Computed values

compound & space group & case & experiment & functional & remark & result \\
\hline
scandium indium nitride (Sc2InN3) & P-3m1, trigonal & - & - & GGA-PBEsol & - & unit-cell parameter a 3.218 Å; unit cell dimension c 7.769 Å \\
Li3Bi intermetallic & P63/mmc, hexagonal & (10-10) face, film thickness 8.3 Å & - & PET-OMat-S (machine-learned potential) & - & surface formation energy 0.82 J/m^2 \\
BaSrPb2 intermetallic & Pm, monoclinic & - & - & GGA-PBEsol & - & average volume per atom 37.9 A^3/atom \\
gallium aluminum phosphide (Ga4AlP5) & I-4, tetragonal & (100) face, film thickness 8.7 Å & - & PBE+D3 & - & E_vac − E_CBM 3.28 eV \\
Sn3SSe5 & R3, rhombohedral & - & Sn3SSe5 (alloy, P-3m1): optical gap 1.41 eV (300 K, piezoreflectance) & GLLB-SC & - & calculated band-gap energy 1.08 eV \\
indium aluminum phosphide (InAlP2) & - & thin film exposing the (11-20) face, around 8 Å thick, {110} surface in the parent cubic setting, substitutional Sb on the outermost P sites & - & GGA-PBE & - & average nearest-neighbor distance 2.433 Å; vertical height h between the lowest and highest atoms 7.695 Å; substituent–host nearest-neighbor distance in the film 2.638 Å \\
Cr2Ti2HfZrN6 & C2, monoclinic & - & - & MACE-MPA-0 (machine-learned potential) & - & compression modulus 220 GPa \\
Si2CGe & P3m1, trigonal & neutral Ge-site vacancy (site 1 of 3), 36-atom simulation cell, with respect to the elemental phases & - & revPBE & doubtful: it includes the strain energy of another functional's geometry & defect formation enthalpy ΔHf -0.79 eV \\
Cd4ZnTe5 & R3m & - & - & r²SCAN & - & me* 0.10 mₑ \\
NbSiC2 & P3m1, trigonal & In at the Nb position, 1-in-9 replacement & - & GGA-PBEsol & - & substitutional energy 1.38 eV \\
zirconium molybdenum nitride (Zr3MoN4) & P-6m2, hexagonal & - & - & GGA-PBE & - & unit-cell parameter a 3.109 Å; unit cell dimension c 11.06 Å \\
CdZnO2 & P3m1 & (11-20) surface, 6.8 Å film & - & DFT-LDA & doubtful: it includes the strain energy of another functional's geometry & surface formation energy 0.91 J/m^2 \\
TiNbAlC & P-3m1 & (10-10) surface, 5.3 Å film & - & GGA-PBE & - & E_vac − EF 4.30 eV \\
zirconium tin selenide (ZrSn3Se8) & P-3m1, trigonal & two-dimensional (2D) nanosheet, thickness of 2 layers & - & optB88-vdW & - & cleavage energy 0.38 J/m^2 \\
indium telluride (InTe) & P63/mmc, hexagonal & two-dimensional (2D) nanosheet, 1L & - & PBE+D3(BJ) & - & E_vac − E_CBM 3.84 eV \\
Cd3Hg3Se2STe3 & Cm, monoclinic & neutral Te on the Hg site (site 2 of 2), 36-atom simulation cell & - & GGA-PBEsol & doubtful & total magnetic moment per cell 0.248 μB; largest local magnetic moment (spin contribution) 0.050 μB \\
Bi4Se4IBr3 & Pm, monoclinic & - & - & GGA-PBEsol & - & average volume per atom 30.2 A^3/atom \\
cesium rubidium hydride (CsRbH2) & P4/mmm, tetragonal & - & - & GGA-PBEsol & - & ρ 3.193 g/cm3; average nearest-neighbor distance 3.057 Å; average bond length from Rb to its 6 closest atoms 3.060 Å; average bond length from Cs to its 6 closest atoms 3.060 Å \\
Ni3Ga2Sn2 intermetallic & C2/m, monoclinic & (001) face, film thickness 14.7 Å & - & optB86b-vdW & doubtful: it includes the strain energy of another functional's geometry & surface formation energy 1.05 J/m^2 \\
MgCu3S2Se2 & P3m1, trigonal & Bi at the Mg position, 1-in-4 replacement & - & GGA-PBEsol & - & substitutional energy 2.16 eV \\
lanthanum lutetium scandium oxide (La2LuScO6) & Pm, monoclinic & - & - & r²SCAN & doubtful: it includes the strain energy of another functional's geometry & formation energy per atom -3.75 eV atom⁻¹ \\
LaSi2NbO8 & I-4m2, tetragonal & - & - & GGA-PBEsol & - & softest optical mode frequency at q = 0 (negative if unstable) 80.35 cm-1 \\
calcium silicide (CaSi2) & - & thin film exposing the (11-20) face, ca. 12 Å thick, outermost calcium exchanged for strontium & - & GGA-PBEsol & - & E_vac − EF 3.50 eV \\
InAl2P3 & P3m1 & (11-20) surface, 4.0 Å film & - & PBEsol+D3(BJ) & - & E_vac − E_CBM 3.60 eV \\